First-principles data

Calculations on CuC4N6 in P4_2/mnm (constrained to the MnC4N6 lattice) with HSE06 yield a maximum local spin moment of 0.762 Bohr magnetons. As measured, unstrained CuC4N6 (Pnnm) has an ordered moment of 1.05 μB (powder, for Cu).